{"formula": "NaF", "sg": "Pm-3m", "experiment": "NaF (Fm-3m): volume = 12.44 Å³/atom (303 K, diffraction)", "xc": "hybrid DFT (HSE06)", "volume [Å³ per atom]": 11.2}
{"formula": "PdTiF8", "sg": "Imm2", "xc": "DFT (PBE)", "volume [Å³ per atom]": 13.7}
{"formula": "monoclinic Tl2YBiSe4", "sg": "C2/c, No. 15", "xc": "r2SCAN+rVV10", "volume [Å³ per atom]": 29.1}
{"formula": "K2AgAs", "sg": "Cmcm", "experiment": "K2AgAs (C2221): volume = 29.86 Å³/atom (diffraction)", "xc": "HSEsol", "volume [Å³ per atom]": 29.2}
{"formula": "Li2PtSb", "sg": "P4/nmm", "xc": "DFT (r2SCAN)", "volume [Å³ per atom]": 16.4}
{"formula": "hexagonal LiSc2Be3Si3", "sg": "P63/mcm, No. 193", "xc": "DFT (r2SCAN)", "volume [Å³ per atom]": 14.5}
{"formula": "tetragonal ThIr2P2", "sg": "P4/nmm, No. 129", "xc": "DFT (r2SCAN)", "volume [Å³ per atom]": 16.9}
{"formula": "BaBeSi", "sg": "P63/mmc", "xc": "DFT (r2SCAN)", "volume [Å³ per atom]": 24.4}
{"formula": "rhombohedral SiBCP", "sg": "R3m, No. 160", "xc": "DFT (PBE)", "volume [Å³ per atom]": 11.4}
{"formula": "rhombohedral BaMg2(PO4)2", "sg": "R-3, No. 148", "xc": "DFT (r2SCAN)", "volume [Å³ per atom]": 12.1}
{"formula": "tetragonal sodium azide (NaN3)", "sg": "I4/mcm, No. 140", "xc": "r2SCAN+rVV10", "volume [Å³ per atom]": 12.1}
{"formula": "monoclinic ordered Hf0.75Zr0.25O2", "sg": "Pm, No. 6", "xc": "DFT (r2SCAN)", "volume [Å³ per atom]": 10.0}
{"formula": "monoclinic CaTi2O5", "sg": "C2/m, No. 12", "xc": "DFT (PBEsol)", "volume [Å³ per atom]": 11.2}
{"formula": "LiFeSiO4", "sg": "Imma", "xc": "DFT (r2SCAN)", "volume [Å³ per atom]": 9.1}
{"formula": "CdMoF6", "sg": "R-3", "xc": "r2SCAN+U", "volume [Å³ per atom]": 14.8}
{"formula": "YAlSe3", "sg": "Pnma", "xc": "r2SCAN+rVV10", "volume [Å³ per atom]": 28.6}
{"formula": "hexagonal RbXeF3", "sg": "P63/mmc, No. 194", "xc": "DFT (r2SCAN)", "volume [Å³ per atom]": 25.9}
{"formula": "monoclinic Fe3Br5F2", "sg": "P2/m, No. 10", "xc": "r2SCAN+U+rVV10", "volume [Å³ per atom]": 23.9}
{"formula": "orthorhombic CsVO2Cl2", "sg": "Pnma, No. 62", "xc": "DFT (r2SCAN)", "volume [Å³ per atom]": 26.9}
{"formula": "tetragonal RbLuBr4", "sg": "I41/a, No. 88", "xc": "DFT (PBE)", "volume [Å³ per atom]": 41.6}
{"formula": "LuSCl", "sg": "P42/mmc", "xc": "r2SCAN+rVV10", "volume [Å³ per atom]": 26.2}
{"formula": "RbTl2WO3F3", "sg": "R3", "xc": "r2SCAN+rVV10", "volume [Å³ per atom]": 18.0}
{"formula": "Ba2LaCoO", "sg": "C2/m", "xc": "DFT (r2SCAN)", "volume [Å³ per atom]": 33.7}
{"formula": "cubic Th3Pt3Bi4", "sg": "I-43d, No. 220", "xc": "DFT (PBE)", "volume [Å³ per atom]": 26.0}